Computed values

Calculations on GaAl2P3 (I-4m2) (at 1 GPa) with v2-sregTM yield a theoretical E_g (direct) of 2.000 eV.
With r2SCAN+D3(BJ), we obtain for rhombohedral Rb5CuSb2 (No. 166) (keeping the K5CuSb2 lattice) a theoretical E_g (direct) of 1.787 eV.
Calculations on orthorhombic H2HgNCl (No. 51) (uniaxial [010] strain of +1%, laterally clamped) with r2SCAN+D3(BJ) yield a theoretical E_g (direct) of 3.079 eV.
Calculations on monoclinic Ag2HgSnTeSe3 (No. 8) with DFT-HSE06 yield a theoretical E_g (direct) of 0.260 eV.
Experiment gives unstrained AgAlSe2 (chalcopyrite, I-42d) a band gap of 2.55 eV. Calculations on chalcopyrite AgAlSe2 (No. 122) (uniaxial [100] strain of +2%, laterally clamped) with DFT-HSE06 yield a theoretical E_g (direct) of 2.260 eV.
With r2SCANh, we obtain for trigonal CsRbCd2As2 (No. 164) (keeping the CsKCd2As2 lattice) a theoretical E_g (direct) of 0.696 eV.
Calculations on rhombohedral TeO3 (No. 167) (-3% (0001) biaxial strain, out-of-plane dimension fixed) with SOGGA11-X yield a theoretical E_g (direct) of 5.668 eV, a strain energy of 17.58 meV per atom and an average in-plane normal stress (+ tensile, − compressive) of -8.210 GPa.
With HSE06+D3(BJ), we obtain for SiAsH (R3m) a theoretical E_g (direct) of 3.544 eV.
With rSCAN, we obtain for trigonal Hf2N2Se (No. 164) a theoretical E_g (direct) of 2.178 eV.
In the lab, AgGaSe2 (I-42d) at ambient pressure shows a band gap of 1.83 eV. Calculations on chalcopyrite AgGaSe2 (I-42d) (at 3 GPa) with B3PW91 yield a theoretical E_g (direct) of 1.764 eV.
Calculations on tetragonal Mg2STe (No. 122) with GLLB-SC yield a theoretical E_g (direct) of 4.747 eV.
Experimentally, LaOBr (P4/nmm) at ambient pressure has an optical gap of 5.35 eV (powder, diffuse reflectance edge). Calculations on tetragonal LaOBr (No. 129) (at p = 1 GPa) with DFT-HSE06 yield a theoretical E_g (direct) of 5.258 eV.